Computed values

r2SCAN+rVV10 gives the Ni-Co-Al compound Ni2CoAl4 (space group P4/mmm) an average volume per atom of 13 Å³/atom.
HSE06 hybrid DFT predicts that Ga3In4P3As4 (space group R3m) (at a pressure of 4.5 GPa) has a volumetric strain of -6.000 %.
DFT (PBEsol) predicts that Nb3Mn5Co3Al (space group P3m1) has a N(E) within ~0.4 eV of EF of 1.199 states/eV per atom, a Hill shear modulus of 99.17 GPa, an isotropic Young's modulus in the Voigt–Reuss–Hill (VRH) scheme of 263.4 GPa, an elastic constant C11 of 404.7 GPa, an elastic constant C12 of 185.1 GPa and an elastic constant C13 of 180.2 GPa.
r2SCAN meta-GGA gives Mg2Hg2SSe3 (space group R3m) a theoretical smallest direct gap of 0.433 eV.
In the lab, unstrained SnBa3O (Pm-3m) shows a volume of 32.34 Å³/atom (diffraction). DFT (PBEsol) predicts that antiperovskite SnBa3O (+2.4% biaxial strain parallel to (110)) has an average volume per atom of 32 Å³/atom.
HSE06 hybrid DFT predicts that Cd2Hg4SeTe5 (space group Cm) has a theoretical smallest direct gap of 0.317 eV.
PET-OMAD-S (machine-learned potential) gives La3Ga5SnO14 (space group P321) (-3% biaxial strain in the (0001) plane, other dimensions held) a strain energy of 21.00 meV per atom and an avg. in-plane stress (+ = tension) of -8.744 GPa.
DFT-LDA predicts that the Mn-Fe-Co-Ni compound Mn2FeCoNi2 (space group P3m1) has a magnetization M of 1.9 μB per atom.
r2SCAN meta-GGA gives a nanosheet of ScAlCl6 (scandium aluminum chloride) (+3% in-plane biaxial strain) a mean distance to the closest neighbouring atom of 2.368 Å, a thickness between the outermost atoms of 2.695 Å, a shortest Al–neighbor distance in the first coordination shell of 2.346 Å and a maximum first-shell Al–neighbour separation r_max of 2.346 Å.
DFT (PBEsol) predicts that the Y-Fe-Cd compound YFeCd5 (space group P4/mmm) (-0.8% biaxial strain parallel to (110)) (remark: not the ground state) has an average volume per atom of 21 Å³/atom.
DFT-LDA gives RhGe2 (rhodium germanide) (space group Fm-3m) an average volume per atom of 16 Å³/atom.
optB88-vdW gives CFN (space group I4mm) (remark: doubtful) a directionally averaged hole effective mass (harmonic mean) of 3.729 m0.
HSE06+D3(BJ) predicts that BiS (space group C2/m) has an average volume per atom of 26 Å³/atom.
M06-2X gives Ga3Mg3Si2SbO14 (space group P321) a theoretical E_gap of 8.1 eV.
AM05 predicts that Pb2FeBiO6 (lead iron bismuth oxide) (space group Fm-3m) (cell parameters taken from Ba2FeBiO6) has a magnetization M of 0.3 μB per atom.
r2SCAN meta-GGA gives Ag4SiGeS6 (space group P1) (+1% uniaxial strain along [100]) a strain energy of 0.302 meV per atom and a uniaxial stress (+ tensile, − compressive) of 0.487 GPa.